formula & space group & system & theory & computed band gap [eV] & experimental value \\
\hline
InAlPAs & R3m, No. 160 & - & HSE06 & 2.05 & - \\
TiMo5 & Cmmm, No. 65 & at the lattice parameters of VMo5 & MS-PBEl & 0.00 & - \\
AlP (aluminum monophosphide) & P42/mnm, No. 136 & - & HSE06 & 2.52 & AlP (F-43m): band gap = 2.45 eV (300 K, indirect absorption edge) \\
PdInSn & P42/mmc, No. 131 & - & HISS & 0.00 & - \\